SrLu2O4 (Pnma), site: Sr / an estimate of Ce³⁺'s light (PBEsol ΔSCF and a learned potential's force constants) / estimated Stokes shift of the Ce³⁺ emission 0.31 eV / est. emission FWHM per band (Ce³⁺ doublet, 300 K) 219 meV
CdZnSiO4 (No. 62) / DFT-HSE06 / theoretical Eg^dir 4.03 eV / theoretical Eg^SOC 4.03 eV
Ta6CN2 (P312), (21-30) surface / DFT-PBEsol / specific surface energy 3.47 J/m²
Ho2CrO6 (No. 15) / DFT-r2SCAN / bulk modulus 134 GPa
CsTl3Zn2B4O10 (P-1) / DFT-r2SCAN / magnetic moment 0.00 μB per atom
Sc2Ir2O7 (No. 227) / DFT-r2SCAN / magnetic moment 0.18 μB per atom
CoTe3 (No. 204) / r2SCAN+rVV10 / shear modulus G 31 GPa / Young's modulus (Y) 78 GPa
dicalcium cuprate (Ca2CuO3) (No. 71) / DFT-HSE06 / theoretical Eg^dir 3.69 eV / ρ 4.25 g cm⁻³ / formation energy ΔEcp relative to the most competing phases 3 meV per atom [measured: density = 4.21 g/cm³ (single crystal, X-ray density)]
Ti3Ni2Pt6Cu (No. 123) / DFT-r2SCAN / bulk modulus 235 GPa
gamma′-V2O5 (Pnma), element: O / r2SCAN+U / surface oxygen vacancy formation energy 1.45 eV
LiYO2(10-17) surface (No. 166) / DFT-r2SCAN (remark: perhaps lowered by a distortion) / specific surface energy 0.75 J/m²
CePt12(1 1 0) surface (No. 139) / DFT-PBEsol / specific surface energy 1.58 J/m²